Computed values

Crystal  Symmetry  Method  Result  expt.
zinc-blende ZnSe  F-43m  HSE06@PBE  computed min. direct gap 2.391 eV  band gap = 2.7 eV (p-type)
osmium disulfide (OsS<sub>2</sub>)  P4<sub>2</sub>/mnm, no. 136  TPSS  electronic density of states near the Fermi level (within about 0.2 eV) 0.274 states/eV per atom  -
aluminum antimonide (AlSb)  -  PBE+D3  cell volume per atom 30 Å^3/atom  volume = 28.86 Å³/atom (diffraction)
ZnSiN2  R3m  DFT (PBE)  CBM effective mass 0.24 mₑ  -